Calculated properties

Compound  Space group  System  Functional  Remark  Result  lab value
Al₁₀RhTi₅  P4mm  -  PET-OMat-S (machine-learned potential)  -  lowest q = 0 optical phonon frequency ν_opt (minus sign if imaginary) 83.17 cm⁻¹  -
RuFe₇  P6̄m2  at 4 GPa  LDA+SOC  -  theoretical energy gap 0.00 eV  -
CrNiK₃O₄  Cmcm  -  PBE+U  -  magnetic moment per atom 0.33 μ_B/atom  -
Ga₃In₄As₇  R3m  R3m order with 43% unlike pairs  SevenNet-l3i5 (machine-learned potential)  -  cell volume per atom 27.2 Å³/atom  -
stannite-type SnMnCu₂Se₄  -  -  optB86b-vdW  -  magnetic moment per atom 0.59 μ_B/atom  -
BiAuCl₄  Cmmm  -  r2SCAN+D3(BJ)  doubtful: it includes the strain energy of another functional's geometry  formation energy per atom -0.76 eV/atom  -
Sb  Pm-3m  started as Pm-3m  rev-vdW-DF2  doubtful  DOS near EF (about ±0.4 eV) 0.507 states/eV per atom  -
cubic TiBaO₃  -  -  GGA-PBE  -  structural energy difference relative to the P4mm form 10.07 meV/atom  -
Li₂HOCl  Pnma  +1.2% biaxial strain in the (001) plane  GGA-PBEsol  -  cell volume per atom 14.6 Å³/atom  -
ZnHgS₂  P2  +2.4% uniaxial strain along [001]  GGA-PBEsol  -  unit-cell edge length a 6.755 Å; lattice constant b 3.856 Å; c-axis length 9.170 Å; mass per unit volume 6.884 g cm⁻³; average distance from each atom to its closest neighbor 2.383 Å; smallest first-neighbour distance of sulfur 2.294 Å  -
zinc-blende GaN  F4̄3m  -  GGA-PBEsol  -  average distance from each atom to its closest neighbor 1.947 Å; unit-cell edge length a 4.497 Å; average distance from the Ga site to its 4 nearest neighbors 1.947 Å  a = 4.52 Å (cubic, 300 K)
PtCo₃Fe₄  Cmmm  -2% uniaxial strain along [010]  MACE-MPA-0 (machine-learned potential)  -  strain energy 1.702 meV/atom; uniaxial stress σ (positive in tension) -2.268 GPa  -
CoTa₂  I4/mcm  -  revTPSS  -  DOS near EF (about ±0.2 eV) 0.818 states/eV per atom  -
AuHf₂  I4/mmm  +3% biaxial strain in the (001) plane  GGA-PBE  without LO-TO splitting  ω_max(Γ) 158 cm⁻¹  -
lead-tin yellow type I (SnPb₂O₄)  P4₂/mbc  at 6 GPa  GGA-PBE  -  theoretical smallest direct gap 2.186 eV  -
ZnAgLuP₂  P3m1  +2% uniaxial strain along [0001]  GGA-PBEsol  -  cell volume per atom 18.3 Å³/atom  -
ZnMgO₂  P3m1  P3m1 order with 33% unlike pairs  r²SCAN  doubtful: it includes the strain energy of another functional's geometry  configurational energy relative to the ordered P3m1 structure containing 17% unlike pairs -1.824 meV/atom  -
Al₃In₂P₂As₃  R3m  -  r2SCAN+D4  -  cell volume per atom 23.8 Å³/atom  -
In₃PAs₂  P3m1  -  SevenNet-l3i5 (machine-learned potential)  -  cell volume per atom 28.6 Å³/atom  -
beta-quartz GeO₂  P6₂22  -  GGA-PBEsol  doubtful  average distance from each atom to its closest neighbor 1.736 Å; c-axis length 5.897 Å; average distance from the Ge site to its 4 nearest neighbors 1.736 Å  -
AlZn₃PAs₂  P6̄m2  -  GGA-PBEsol  -  cell volume per atom 19.3 Å³/atom  -
LiNa₂S₃  Amm2  -  SevenNet-l3i5 (machine-learned potential)  -  formation energy per atom -0.86 eV/atom  -
Na2O  Pn-3m  on the lattice of Ag2O  LDA  -  C11 53.23 GPa; C12 76.52 GPa; C44 6.12 GPa  -
Ba4MgZnAs4  I222  -0.75% biaxial strain in the (001) plane  GGA-PBE  -  maximum first-shell As–neighbour separation r_max 2.685 Å; strain along the (001) plane normal 0.484 %  -
GeC  Fm3̄m  on the lattice of SiC  GGA-PBE  -  bulk modulus K 427 GPa  -
Fe₆LiGe₄  R3̄m  -1.5% biaxial strain in the (0001) plane  GGA-PBEsol  -  magnetic moment per atom 0.84 μ_B/atom  -
rock-salt PbTe  Fm-3m  -  PW91  -  cell volume per atom 35.1 Å³/atom  volume = 33.61 Å³/atom (298 K, diffraction)
ReMoS₂Se₂  P6̄m2  +1.2% biaxial strain in the (0001) plane  PBE+D3(BJ)  -  strain along the (0001) plane normal -1.017 %  -
AlGaO₃  R3c  -1% biaxial strain in the (0001) plane  LDA  doubtful  strain energy 3.286 meV/atom  -
cubic ZrSrO₃  Pm3̄m  -  LDA  -  ν_VRH 0.258; longitudinal wave velocity of the polycrystalline aggregate 7.575 km s⁻¹; vt (polycrystal) 4.324 km s⁻¹; ΘD (elastic) 596.1 K  ZrSrO3 (Pnma): Poisson's ratio = 0.25
Au₂AgN  P4/mmm  +1% biaxial strain in the (001) plane, other dimensions held  PET-OMat-S (machine-learned potential)  -  lowest q = 0 optical phonon frequency ν_opt (minus sign if imaginary) 24.88 cm⁻¹  -
Mn₄ZnCdO₈  F222  +1.5% biaxial strain in the (001) plane  GGA-PBEsol  -  unit-cell edge length a 8.135 Å; lattice constant b 8.291 Å; c-axis length 9.374 Å; mass per unit volume 5.522 g cm⁻³; average distance from each atom to its closest neighbor 1.932 Å; smallest first-neighbour distance of oxygen 1.903 Å  -